Calculated properties

| formula | symmetry | case | theory | remark | volume [Å³ per atom] | experiment |
|---|---|---|---|---|---|---|
| ordered In₀.₅Al₀.₅P₀.₅As₀.₅ | R3m | -0.5% biaxial strain parallel to (0001) | r2SCAN | - | 24.1 | - |
| manganese cobalt germanide Mn₂CoGe | F-43m | +1.5% uniaxial strain parallel to [001] | r2SCAN | - | 13.2 | - |
| chalcopyrite magnesium silicon arsenide | - | -3% biaxial strain parallel to (001) | SevenNet-l3i5+D3(BJ) (machine-learned potential) | - | 22.9 | - |
| silver copper tantalum telluride Ag₂CuTaTe₄ | P-42m | pressurized to 1.5 GPa | r2SCAN | - | 29.2 | - |
| cesium copper selenide CsCuSe | Cmcm | - | MACE-MPA-0+D3(BJ) (machine-learned potential) | - | 35.4 | - |
| barium titanium zirconium oxide Ba₃TiZr₂O₉ | P-3m1 | - | r2SCAN | - | 14.1 | - |
| ZnBeSeTe | P3m1 | pressurized to 0.5 GPa | LDA | - | 21.2 | - |
| BaZnBO3F | P-6 | - | PBEsol | - | 13.4 | volume 13.59 Å³/atom (diffraction) |
| calcium silver selenide CaAg₂Se₂ | I4/mmm | - | PET-OMat-S (machine-learned potential) | - | 22.8 | - |
| Sr₄ZnTl intermetallic | P4/mmm | - | AM05 | - | 36.7 | - |
| B2 GaCo | - | +1% biaxial strain parallel to (111) | MACE-MPA-0 (machine-learned potential) | - | 12.1 | unstrained GaCo (Pm-3m): volume 11.92 Å³/atom (diffraction) |
| ordered Sc₂Se₁.₅Te₁.₅ | Cm | - | HSE06+D3 | - | 27.0 | - |
| SnSbTe₃ | P2₁/m | - | rVV10 | - | 34.0 | - |
| Ta₃In intermetallic | P6₃/mmc | - | HSE06 | - | 18.8 | - |
| titanium tungsten germanide TiWGe₄ | F222 | - | r2SCAN | - | 15.5 | - |
| LaCuGa | C2/m | - | r2SCAN+rVV10 | - | 21.1 | - |
| defect zinc-blende Si₃P₄ | - | +0.75% biaxial strain parallel to (110) | vdW-DF | - | 20.2 | - |
| CaSrF2 | R-3m | - | HSE06 | - | 22.8 | - |
| InAl2GaBAs5 | Cm | +2% biaxial strain in the (001) plane | MACE-MPA-0 (machine-learned potential) | - | 23.0 | - |
| ZnPbSSe | P6₃mc | - | PBEsol | - | 27.5 | - |
| AlPbP | R3m | - | SCAN+rVV10 | - | 25.3 | - |
| potassium lutetium indium bromide KLuIn₂Br₆ | R3 | - | r2SCAN+rVV10 | doubtful: it relaxed to a cell whose proportions differ from the given one's by over 8% | 35.0 | - |
| InCa₂SbO₆ | C2/m | - | r2SCAN | - | 12.6 | - |
| zinc niobium fluoride ZnNbF₆ | P312 | pressurized to 20 GPa | SevenNet-l3i5 (machine-learned potential) | - | 11.0 | - |
| Ag2ZnPbTe4 | I-4 | - | N12 | - | 32.5 | - |
| ordered ScZn₀.₇₅Cd₀.₂₅Sn | Imm2 | - | LDA | - | 19.2 | - |
| silicon arsenide | I4mm | - | r2SCAN | - | 18.5 | - |
| ordered Ba₀.₅Sr₀.₅F | R-3m | - | r2SCAN+SOC | - | 28.4 | - |
| HfCdAg₂Se₂Te₂ | Fmm2 | - | r2SCAN+D3(BJ) | - | 30.1 | - |
| spinel magnesium orthosilicate | - | +1.5% uniaxial strain parallel to [111] | GAM | - | 9.7 | unstrained Mg2SiO4 (Fd-3m): volume 9.36 Å³/atom (diffraction) |
| TiCrRu₅Ir intermetallic | Amm2 | pressurized to 16 GPa | PBEsol | - | 12.8 | - |
| zirconium cobalt germanide ZrCoGe | P4/nmm | - | HSE06 | - | 15.4 | - |